DFT results

At the r²SCAN+SOC level, MgHf₄S₈ (space group C2/m, monoclinic) shows a mean density of states in a window of roughly ±0.4 eV centred on EF of 0.341 states/eV per atom.

Experimentally, bulk ThPt2B2C (I4/mmm) has a band gap of 0 eV (a metal, no gap). At the HSE06 level, a (100)-oriented surface of ThPt₂B₂C (space group I4/mmm, tetragonal) (3.8 Å film) shows a calculated band gap Eg of 0.0 eV.

At the AM05 level, the (110) surface of ZrGeO4 (space group I41/amd) (9.5 Å film) shows a calculated smallest valence-to-conduction band gap at the same k-point of 3.666 eV.

According to PET-OMat-S (machine-learned potential), RhCo3 (space group Pm-3m) (remark: without LO-TO splitting) has a highest optical phonon frequency at Γ of 220 cm-1.

According to HISS, In₃Ga₅Se₄S₄ (space group Pm, monoclinic) has a calculated band gap Eg of 2.1 eV.

According to HISS+SOC, a (101)-oriented surface of Ta₅Pd (space group P4/mmm, tetragonal) (12.4 Å film) has a mean density of states in a window of roughly ±0.2 eV centred on EF of 0.706 states/eV per atom.

According to HISS, a (100)-oriented surface of Au₃Ag₄ (space group C2/m, monoclinic) (12.3 Å film) has a work function of 4.6 eV.

At the WC level, Sb substituting for Al in θ-Al2Cu (space group I4/mcm) (3.12% Sb) shows a mean density of states in a window of roughly ±0.4 eV centred on EF of 0.307 states/eV per atom.

At the r²SCAN level, ZrNb₂N₃ (space group R32, rhombohedral) shows a mean density of states in a window of roughly ±0.4 eV centred on EF of 0.330 states/eV per atom.

At the r²SCAN level, the (110) surface of CsTiSeS2 (space group P-1) (13.7 Å film) shows an ionization potential of 4.1 eV.

According to PET-OMat-S (machine-learned potential), Sn_Cd in stannite-type Cu₂CdGeTe₄ (1 in 5) has a ΔE_sub of 1.0 eV.

According to N12, a (110)-oriented surface of Hf₄PdCu (space group P4/mmm, tetragonal) (11.2 Å film) (remark: doubtful: it includes the strain energy of another functional's geometry) has a specific surface energy of 2.1 J m-2.